DFT results

crystal; symmetry; case; theory; remark; result; measured
Pb₂RuNbO₆; P4/mmm, No. 123; -; DFT-PBE; -; average volume per atom 13.2 Å3/atom; -
Ni3Fe; R-3m; -2% uniaxial strain along [11-20]; EAM (force field); -; "strain energy per atom 2.835 meV per atom; axial stress under uniaxial loading (tensile positive) -4.514 GPa"; -
MnPO3; -; sheet; DFT-PBEsol; not the ground state; electron affinity (EA) 5.44 eV; -
LaPtInSi₂; Pmm2, No. 25; uniaxial strain ε = +2% along [100]; PET-OMat-S (machine-learned potential); -; average volume per atom 20.7 Å3/atom; -
tausonite (SrTiO₃); -; -; DFT-r2SCAN; doubtful: it includes the strain energy of another functional's geometry; ΔE (vs. P4mm phase) -1.72 meV per atom; -
FeNi; Pm-3m, No. 221; -; MEAM (force field); -; average volume per atom 11.6 Å3/atom; FeNi (P4/mmm): volume = 11.49 Å³/atom (diffraction)
ordered KLi₄Ta₀.₅Nb₀.₅O₅; P1, No. 1; ε_biax = +1.6% in the (010) plane, all other strains zero; DFT-r2SCAN; doubtful; effective mass of electrons 5.07 m_e; -
InSbS3; -; sheet, on the lattice of BiSbS3; DFT-PBEsol; doubtful; electron affinity (EA) 5.46 eV; -
rock-salt TiN; -; -; DFT-r2SCAN; without LO-TO splitting; highest optical phonon frequency at Γ 523 1/cm; -
ordered Sn₀.₅Ge₀.₅; Imm2, No. 44; uniaxial strain ε = +2.4% along [010]; revPBE; -; "electronic DOS in a window of about ±0.2 eV centered on the Fermi energy 0.106 states/eV per atom; strain energy per atom 4.059 meV per atom; axial stress under uniaxial loading (tensile positive) 1.580 GPa"; -
ordered Si₀.₅Ge₀.₅; Imm2, No. 44; uniaxial strain ε = -1.6% along [100]; DFT-PBEsol; doubtful: the gap is so narrow that the bands may be inverted; effective mass of electrons 0.25 m_e; -
LuSc₅Ta₂O₁₄; C2, No. 5; under biaxial strain of +1.2% in the (001) plane; DFT-PBEsol; -; "cell parameter a 10.13 Å; b-axis lattice constant 7.224 Å; c-axis lattice parameter 7.093 Å; density ρ 6.307 g cm⁻³; mean nearest-neighbor separation 2.024 Å; d_min(O–first shell) 1.901 Å"; -
Cu₂S; P4₃2₁2, No. 96; +1% [110] uniaxial strain, lateral dimensions fixed; DFT-r2SCAN; -; "mean nearest-neighbor separation 2.279 Å; d_min(Cu–first shell) 2.278 Å; longest Cu bond length in the first coordination shell 2.741 Å"; -
InGaP2; P3m1; -0.8% biaxial strain in the (0001) plane; DFT-PBE; -; strain along the (0001) plane normal 0.344 %; -
PtSn₄; Ccce, No. 68; ε_biax = +1.5% in the (001) plane, all other strains zero; DFT-PBEsol; doubtful; strain energy per atom 4.471 meV per atom; -
ordered InSb₀.₆As₀.₄; I-4m2, No. 119; -; vdW-DF2; -; average volume per atom 37.6 Å3/atom; -
In₄AsN₃; P-43m, No. 215; uniaxial strain ε = +0.75% along [001]; DFT (LDA); -; average volume per atom 17.9 Å3/atom; -
Nd11Ni4In9; Cmmm; -; DFT-PBE; -; average volume per atom 26.0 Å3/atom; -
HfTe₂; P-3m1, No. 164; -; PBE+D3(BJ); -; "density ρ 8.408 g cm⁻³; mean nearest-neighbor separation 2.870 Å; cell parameter a 3.883 Å; c-axis lattice parameter 6.561 Å; mean Hf-site bond distance (CN = 6) 2.870 Å"; a = 3.951, c = 6.658 Å
Ge2Sn; P-3m1; -; SCAN; -; electronic DOS in a window of about ±0.2 eV centered on the Fermi energy 0.151 states/eV per atom; -
LiSnNO; Pca2₁, No. 29; -; PBE+D3(BJ); -; calculated energy gap 1.63 eV; -
Sc2RuFeO6; R3; -; CHGNet 0.3.0 (machine-learned potential); -; compression modulus 125 GPa; -
Al5GaN6; P4/mmm; -; DFT (LDA); without LO-TO splitting; highest optical phonon frequency at Γ 831 1/cm; -
Li₂VNbO₆; R3, No. 146; -; DFT-PBE; -; "density ρ 4.073 g cm⁻³; mean nearest-neighbor separation 1.855 Å; cell parameter a 5.102 Å; c-axis lattice parameter 13.77 Å; mean V-site bond distance (CN = 6) 1.937 Å"; -
L12-ordered Fe₃Pt; -; -; DFT (LDA); -; "electronic DOS in a window of about ±0.2 eV centered on the Fermi energy 1.411 states/eV per atom; Fermi velocity averaged over the Fermi surface 2.846 10⁵ m/s; near-EF spin polarization -10.10 %; max. atomic spin moment ms 2.395 Bohr magnetons"; ordered moment = 2.7 μB (ordered fcc, for Fe)
InSbSe3; -; sheet; optB86b-vdW; -; effective mass of electrons 0.14 m_e; -
MnCoNiAl; P4mm, No. 99; +0.75% shear deformation between [110] and [001]; DFT-PBE; -; "electronic DOS in a window of about ±0.2 eV centered on the Fermi energy 0.482 states/eV per atom; near-EF spin polarization 31.72 %; max. atomic spin moment ms 3.089 Bohr magnetons"; -
rhodochrosite (MnCO₃); -; uniaxial strain ε = +0.5% along [11-20]; PBE+U; -; net magnetization 0.00 μ_B/atom; -
VMo₃S₈; P-6m2, No. 187; at the lattice parameters of TaMo₃S₈; rev-vdW-DF2; -; "electronic DOS in a window of about ±0.4 eV centered on the Fermi energy 0.164 states/eV per atom; near-EF spin polarization -22.48 %; max. atomic spin moment ms 0.727 Bohr magnetons"; -
ordered Hf₀.₅Zr₀.₅; P-6m2, No. 187; -; DFT-PBEsol; -; lowest ω_opt(Γ) (< 0 if imaginary) 78.18 1/cm; -
BN; Fmm2, No. 42; ε_biax = +1.5% in the (010) plane, all other strains zero; GFN1-xTB (tight binding); without LO-TO splitting; highest optical phonon frequency at Γ 1168 1/cm; unstrained BN (hexagonal, AA' stacking, P63/mmc): highest zone-centre phonon = 1366 cm⁻¹ (Raman spectroscopy)
GeBiSb3S7; P3m1; -; rVV10; -; "cell parameter a 3.983 Å; c-axis lattice parameter 21.67 Å; density ρ 4.861 g cm⁻³; mean nearest-neighbor separation 2.751 Å; d_min(Sb–first shell) 2.705 Å; longest Sb bond length in the first coordination shell 2.958 Å"; -